First-principles data

r2SCAN with spin-orbit coupling predicts that 1T-stannic sulfide (on the r2SCAN+rVV10 structure) has a computed band gap of 1.75 eV. Experiment gives it a band gap of 2.1 eV (berndtite).
QSGW with the vertex gives antiferroelectric orthorhombic sodium metaniobate (space group No. 57) (on the r2SCAN structure) a computed band gap of 5.13 eV. Experiment gives it a band gap of 3.3 eV (perovskite).
G0W0 from r2SCAN gives the barium tin sulfide BaSnS2 (space group No. 14) (on the r2SCAN+rVV10 structure) a computed band gap of 2.80 eV. In experiments on it, the band gap is 2.4 eV (monoclinic).
B3LYP predicts that Sr3Cu2Sc2O5S2 (space group I4/mmm) (on the r2SCAN structure) has a computed band gap of 3.50 eV. When it is measured, the band gap is 3.11 eV (powder, diffuse reflectance).
CAM-B3LYP predicts that orthorhombic elemental iodine (on the r2SCAN+rVV10 structure) has a computed band gap of 4.24 eV. Experimentally, it has a band gap of 1.3 eV.
MS2 predicts that gamma-disilver tungstate (space group No. 227) has a computed band gap of 1.69 eV. Experiment gives Ag2WO4 (Fd-3m) a band gap of 3.21 eV (powder, diffuse reflectance).
HISS gives 1T-platinum disulphide (space group No. 164) (on the r2SCAN+rVV10 structure) a computed band gap of 1.55 eV. In the lab, PtS2 (P-3m1) shows a band gap of 0.95 eV.
r2SCANh gives orthorhombic barium diiodide (space group No. 62) a computed band gap of 4.41 eV.
B3LYP gives N8Si5Sr2 (space group No. 31) a computed band gap of 4.84 eV. When it is measured, the optical gap is 4.68 eV (at an unstated temperature, by diffuse reflection, on a powder).
r2SCANh predicts that PbAlO(BO3) (space group Pnma) has a computed band gap of 4.10 eV.
HSEsol predicts that BaYb2CuO5 (space group Pnma) has a computed band gap of 3.00 eV.
PBE0 gives γ-copper monoiodide (space group No. 216) (on the r2SCAN+rVV10 structure) a computed band gap of 3.38 eV. Experimentally, it has a band gap of 3.1 eV (approximate value).
HLE17 gives germanium (Ge) (on the r2SCAN structure) a computed band gap of 0.00 eV.
PBE0 predicts that the cesium mercury tin selenide Cs2HgSn3Se8 (space group No. 19) has a computed band gap of 2.85 eV. Experimentally, Cs2HgSn3Se8 (P212121) has a band gap of 1.96 eV (orthorhombic).
PBE0 gives PbFe12O19 (space group P63/mmc) a computed band gap of 3.58 eV. In experiments on it, the band gap is 2.3 eV.
PBE0 gives the potassium niobium sulfide K4Nb2S11 (space group No. 29) a computed band gap of 3.05 eV.
PBE0 predicts that 2H-molybdenum(IV) selenide (on the r2SCAN+rVV10 structure) has a computed band gap of 2.05 eV. In the lab, it shows a band gap of 1.1 eV (2H, indirect, bulk).
PBE+D3 predicts that the barium gadolinium indium telluride Ba2GdInTe5 (space group No. 36) has a computed band gap of 0.68 eV.
evGW0 predicts that La2O2Te (space group I4/mmm) (on the r2SCAN structure) has a computed band gap of 3.54 eV.
HSE06+D3 predicts that cubic perovskite potassium metaniobate has a computed band gap of 2.91 eV.
BLYP gives BrCuSe3 (space group No. 53) (remark: it relaxed far from the starting structure) a computed band gap of 0.86 eV. In the lab, BrCuSe3 (phase not stated) shows an optical gap of 2.0 eV (single crystal, 298 K, approximate value, spectral reflectance).
HSE06+D3 gives erbium trichloride (ErCl3) (space group No. 12) (remark: 4f levels left out) a computed band gap of 6.00 eV.
B3LYP predicts that pentacalcium fluoride triphosphate (Ca5(PO4)3F) (space group No. 176) has a computed band gap of 7.64 eV.
G0W0 from HSE06 predicts that cubic barium zirconium oxide (on the r2SCAN structure) has a computed band gap of 5.55 eV. Experimentally, it has a band gap of 4.74 eV (cubic perovskite, UV-visible transmittance).